DFT results

We ran r2SCAN on Pb₂TiTcO₆ (Pm) and found that its volume is 12.6 Å³/atom.
We ran r2SCAN+rVV10 on FeHfCl₆ (R3̄) and found that its volume is 22.8 Å³/atom. Measurements on FeHfCl6 (P-31c) find a volume of 25.10 Å³/atom (diffraction).
When MgNiP (Pnma) is calculated with r2SCAN, the volume is 13.4 Å³/atom.
We ran r2SCAN+rVV10 on LiVF₃ (Fddd) and found that its volume is 11.4 Å³/atom.
When CoAs₂O₆ (P3̄1m) is calculated with r2SCAN+U, the volume is 9.9 Å³/atom.
When Li₂B₂O₃F₂ (P2₁) is calculated with r2SCAN, the volume is 8.5 Å³/atom.
When TiRe₂Al (Fm3̄m) is calculated with r2SCAN, the volume is 14.6 Å³/atom.
When Na₂CrSiSe₄ (Pc) is calculated with PBE, the volume is 27.5 Å³/atom.
We ran r2SCAN on LaNiPdP2 (I-4m2) (no spin) and found that its volume is 16.5 Å³/atom.
When Gd2Ni2Al (Immm) is calculated with r2SCAN, the volume is 19.0 Å³/atom.
When 2H-AgNiO₂ (P6₃/mmc) is calculated with r2SCAN+rVV10, the volume is 11.2 Å³/atom. Experimentally, AgNiO2 (R-3m) has a volume of 11.45 Å³/atom (diffraction).
When Os2HfGe (Fm-3m) (no spin) is calculated with r2SCAN, the volume is 15.4 Å³/atom.
We ran r2SCAN on Li₄SnS₄ (I4₁) and found that its volume is 20.5 Å³/atom.
We ran r2SCAN on Sc₂P₃ (Pmn2₁) and found that its volume is 18.6 Å³/atom.
We ran r2SCAN on CaSc₂ZnN (P4/mmm) and found that its volume is 18.7 Å³/atom.
When Ag₃Ti₂F₁₄ (P1̄) is calculated with r2SCAN+U, the volume is 19.5 Å³/atom.
When CsAgCu₂Te₂ (C2/m) is calculated with r2SCAN+rVV10, the volume is 26.4 Å³/atom.
We ran r2SCAN on Li₃Ni₂SbO₆ (C2/m) and found that its volume is 9.3 Å³/atom. In the lab, it shows a volume of 9.40 Å³/atom (298 K, diffraction).
We ran r2SCAN on FeRu₃ (P6₃/mmc) and found that its volume is 13.1 Å³/atom.
When TlCu₃S₂ (C2/m) is calculated with r2SCAN, the volume is 18.0 Å³/atom.
We ran r2SCAN on BeB₃ (Ima2) and found that its volume is 8.3 Å³/atom.
We ran HSE06 on Li2SiF6 (P42/m) and found that its volume is 11.3 Å³/atom.
We ran r2SCAN on TiBeP (P6₃/mmc) and found that its volume is 11.9 Å³/atom.
When C₅H₆S₂Cl₂ (P2₁/m) is calculated with r2SCAN+D4, the volume is 12.7 Å³/atom.